First-principles data

compound & symmetry & system & lab value & method & remark & result \\
\hline
NaSe3 & Imm2 & - & - & AM05 & doubtful: it includes the strain energy of another functional's geometry & E$_{form}$ -0.37 eV/atom \\
SrSn3Te3Se & Amm2 & - & - & r²SCAN & - & average volume per atom 32.6 Å³ per atom \\
triclinic CsRb$_{3}$H$_{4}$Se$_{4}$ & P1, triclinic & - & - & HSE & - & m$_{h}$* (harmonic average over directions) 0.990 m0; mixing energy relative to CsHSe and RbHSe in the P$\bar{1}$ structure 3.696 meV per atom \\
wurtzite BeO & P63mc & -1% uniaxial strain along [1-100] & - & SG4 & - & strain energy per atom 0.910 meV per atom; uniaxial normal stress (compression negative) -3.955 GPa \\
monoclinic Sc$_{6}$In$_{3}$PN$_{2}$ & C2/m, monoclinic & - & - & PET-OMat-S (machine-learned potential) & - & v$_{t}$ (polycrystal) 3.299 km/s; elastic-constant Debye temperature T$_{D}$ 408.4 K \\
orthorhombic HfMoGe & Pnma, orthorhombic & +1.5% isotropic strain within the (100) plane & - & AM05 & - & DOS within ~0.4 eV of E$_{F}$ 0.488 states/eV per atom \\
C2GeSi9 & P3m1 & - & - & WC & doubtful: it includes the strain energy of another functional's geometry & E$_{form}$ 0.30 eV/atom \\
cubic MgO & Fm$\bar{3}$m, cubic & uniaxial [110] strain of +0.8% & unstrained MgO (Fm-3m): volume = 9.34 Å³/atom (diffraction) & PET-OMAD-S (machine-learned potential) & - & average volume per atom 9.4 Å³ per atom \\
tetragonal MgCu$_{2}$S$_{2}$Se & I$\bar{4}$m2, tetragonal & - & - & DFT-LDA & - & DOS within ~0.2 eV of E$_{F}$ 0.582 states/eV per atom \\
Pt2Mo-type VNi$_{2}$ & Immm, orthorhombic & - & - & r²SCAN & without LO-TO splitting & highest phonon wavenumber at q = 0 (without LO–TO splitting) 280 cm⁻¹ \\
orthorhombic Mg$_{2}$Cd$_{3}$ZnSe$_{6}$ & C222, orthorhombic & - & - & DD-RSH-CAM & - & computed direct band gap 2.847 eV \\
tetragonal LaBi$_{2}$O$_{4}$Br & P4/mmm, tetragonal & uniaxial [100] strain of +1.6% & - & DD-r²SCANH & - & computed E$_{gap}$ 2.50 eV \\